DFT results

| Crystal | Space group | Case | experimental value | Theory | Mean atomic volume [A^3/atom] |
|---|---|---|---|---|---|
| rhombohedral HgZn$_3$S$_2$Te$_2$ | R3m, rhombohedral | - | - | vdW-DF3-opt2 | 25.5 |
| tetragonal Hf$_2$ZrGeO$_8$ | I-42m, tetragonal | - | - | DFT-HSE06 | 10.8 |
| monoclinic Bi$_3$AsS$_3$Te$_3$ | Pm, monoclinic | - | - | PET-OMat-S+D3(BJ) (machine-learned potential) | 28.1 |
| Cu2CdSiSe4 | Pmn21 | +1% uniaxial strain along [100] | - | DFT-PBEsol | 22.0 |
| tetragonal Pd$_3$Al | I4/mcm, tetragonal | - | - | DFT-PBEsol | 14.3 |
| tetragonal MgTi$_2$CSn | P4/mmm, tetragonal | - | - | HISS | 15.3 |
| rhombohedral GdRhH$_6$ | R-3m, rhombohedral | - | - | SevenNet-0 (machine-learned potential) | 9.0 |
| BiSbSTeSe | Cm | +2% biaxial strain in the (100) plane | - | PET-OMat-S+D3(BJ) (machine-learned potential) | 28.8 |
| SrClI | C2/m | - | - | r2SCAN+rVV10 | 36.0 |
| orthorhombic Ta$_7$W | Cmmm, orthorhombic | - | - | r2SCAN+rVV10 | 17.6 |
| beta-Si$_3$N$_4$ | - | - | volume 10.39 Å³/atom (150 K, diffraction) | MACE-MPA-0 (machine-learned potential) | 10.6 |
| Be3CdSeTe3 | R3m | - | - | DFT-PBEsol | 23.4 |
| Mo6Sn2O | Fm-3m | - | - | DFT-PBEsol | 15.2 |
| cubic ZrIr$_7$ | Fm-3m, cubic | - | - | rVV10 | 15.5 |
| rhombohedral MgBeZn$_2$Te$_4$ | R3m, rhombohedral | - | - | HISS | 28.1 |
| monoclinic RhPt$_5$ | C2/m, monoclinic | - | - | DFT-HSE06 | 14.9 |